Crystal & Space group & System & Functional & Remark & Result & experiment \\
\hline
gallium aluminum antimonide (Ga$_{2}$AlSb$_{3}$) & Imm2 & - & r2SCAN & - & lowest zone-centre optic mode frequency (negative when imaginary) 59.55 cm⁻¹ & - \\
In3AsSb2 & Imm2 & at 4 GPa & PET-OMat-S (machine-learned potential) & - & lowest zone-centre optic mode frequency (negative when imaginary) 29.91 cm⁻¹ & - \\
Ge2Sb2Se2Te3 & Cm & - & SevenNet-l3i5 (machine-learned potential) & - & lowest zone-centre optic mode frequency (negative when imaginary) -102.3 cm⁻¹ & - \\
HfSeS & P$\bar{3}$m1 & - & PBE+D3(BJ) & - & lowest zone-centre optic mode frequency (negative when imaginary) 17.14 cm⁻¹ & - \\
TiSiC$_{2}$ & P6$_{3}$mc & - & MACE-MPA-0 (machine-learned potential) & - & lowest zone-centre optic mode frequency (negative when imaginary) 97.34 cm⁻¹ & - \\
Cd$_{2}$SnSiN$_{4}$ & Pc & - & MACE-MPA-0 (machine-learned potential) & - & lowest zone-centre optic mode frequency (negative when imaginary) 77.37 cm⁻¹ & - \\
ScIn2GaO6 & R3 & - & SevenNet-l3i5+D3(BJ) (machine-learned potential) & - & lowest zone-centre optic mode frequency (negative when imaginary) 132.9 cm⁻¹ & - \\
2H-WSe2 & P63/mmc & +1% uniaxial strain along [11-20] & CHGNet 0.3.0+D3(BJ) (machine-learned potential) & - & lowest zone-centre optic mode frequency (negative when imaginary) 15.78 cm⁻¹ & - \\
titanium nitride & - & (001) biaxial strain, ε = +2% & PBEsol & - & lowest zone-centre optic mode frequency (negative when imaginary) 472.9 cm⁻¹ & - \\
Ag$_{6}$GeWS$_{8}$ & Pm & - & PET-OMat-S (machine-learned potential) & - & lowest zone-centre optic mode frequency (negative when imaginary) 18.57 cm⁻¹ & - \\
TeTiO$_{4}$ & Cmmm & - & SevenNet-l3i5 (machine-learned potential) & - & lowest zone-centre optic mode frequency (negative when imaginary) -314.3 cm⁻¹ & - \\
tetragonal stannous fluoride & - & - & PBEsol & - & lowest zone-centre optic mode frequency (negative when imaginary) 26.05 cm⁻¹; average high-frequency dielectric constant 3.676; isotropically averaged refractive index n(λ → ∞) 1.917; linear birefringence (e-ray index minus o-ray index) 0.005 & - \\
tantalum ditelluride & - & free-standing 2D crystal, +4.5% equibiaxial in-plane strain & LDA & - & lowest zone-centre optic mode frequency (negative when imaginary) 92.04 cm⁻¹ & - \\
hafnium tantalum carbide (HfTa$_{3}$C$_{4}$) & Pm$\bar{3}$m & (111) biaxial strain, ε = +3% & PBE & - & lowest zone-centre optic mode frequency (negative when imaginary) 123.3 cm⁻¹ & - \\
In$_{2}$Al$_{3}$P$_{4}$As & R3m & - & PBEsol & - & lowest zone-centre optic mode frequency (negative when imaginary) 42.50 cm⁻¹; average high-frequency dielectric constant 9.537; isotropically averaged refractive index n(λ → ∞) 3.088; linear birefringence (e-ray index minus o-ray index) 0.034 & - \\
wurtzite BeSe & P63mc & -3% biaxial strain in the (0001) plane & PBEsol & - & lowest zone-centre optic mode frequency (negative when imaginary) 94.44 cm⁻¹; average high-frequency dielectric constant 6.229 & unstrained BeSe (F-43m): electronic permittivity 6.1 \\
tungsten trisulfide & Pm$\bar{3}$m & (001) biaxial strain, ε = +1.5% & r2SCAN & doubtful & lowest zone-centre optic mode frequency (negative when imaginary) -107.6 cm⁻¹ & - \\
hafnium nitride bromide & - & free-standing 2D crystal, +3% equibiaxial in-plane strain & PET-OMat-S+D3(BJ) (machine-learned potential) & - & lowest zone-centre optic mode frequency (negative when imaginary) 47.69 cm⁻¹ & - \\
L10 PdZn & P4/mmm & -1.6% uniaxial strain along [001] & PBE & - & lowest zone-centre optic mode frequency (negative when imaginary) 152.7 cm⁻¹ & - \\
In3GaSe4 & P3m1 & -0.5% uniaxial strain along [0001] & PBE+D3(BJ) & - & lowest zone-centre optic mode frequency (negative when imaginary) 18.88 cm⁻¹ & - \\
GeSi$_{3}$C$_{4}$ & P3m1 & - & PBEsol & - & lowest zone-centre optic mode frequency (negative when imaginary) 148.1 cm⁻¹; average high-frequency dielectric constant 7.395 & - \\
Au-Cu-Sn compound AuCu$_{2}$Sn & Amm2 & - & PET-OMat-S (machine-learned potential) & - & lowest zone-centre optic mode frequency (negative when imaginary) 24.68 cm⁻¹ & - \\
tetragonal diplatinum silicide & - & - & PBEsol & - & lowest zone-centre optic mode frequency (negative when imaginary) 140.8 cm⁻¹ & - \\
InAlO3 & R-3 & - & MACE-MPA-0 (machine-learned potential) & - & lowest zone-centre optic mode frequency (negative when imaginary) 136.0 cm⁻¹ & - \\
lanthanum ruthenium iron oxide (LaRuFe$_{2}$O$_{6}$) & R3 & - & PET-OMat-S (machine-learned potential) & - & lowest zone-centre optic mode frequency (negative when imaginary) 84.27 cm⁻¹ & - \\
Ga$_{4}$TeSe$_{2}$S & P3m1 & - & PET-MAD-S 1.6+D3(BJ) (machine-learned potential) & - & lowest zone-centre optic mode frequency (negative when imaginary) 19.83 cm⁻¹ & - \\
BiSbSe2Te & - & sheet & LDA & - & lowest zone-centre optic mode frequency (negative when imaginary) 48.85 cm⁻¹ & - \\
SnSi4C5 & Imm2 & - & GFN1-xTB (tight binding) & - & lowest zone-centre optic mode frequency (negative when imaginary) 130.0 cm⁻¹ & - \\
Mg-Ag compound MgAg$_{2}$ & Fd$\bar{3}$m & in the unit cell of MgCu$_{2}$ & vdW-DF & - & lowest zone-centre optic mode frequency (negative when imaginary) -98.08 cm⁻¹ & - \\
cadmium zinc telluride (CdZnTe$_{2}$) & P$\bar{4}$m2 & - & LDA & - & lowest zone-centre optic mode frequency (negative when imaginary) 43.52 cm⁻¹ & - \\
Ag-Ga-Al compound AgGaAl & R$\bar{3}$m & - & PET-OMat-S (machine-learned potential) & - & lowest zone-centre optic mode frequency (negative when imaginary) 31.46 cm⁻¹ & - \\
Ga-Li compound Ga$_{3}$Li & Pm$\bar{3}$m & (111) biaxial strain, ε = -1.6% & PBE & - & lowest zone-centre optic mode frequency (negative when imaginary) 91.02 cm⁻¹ & - \\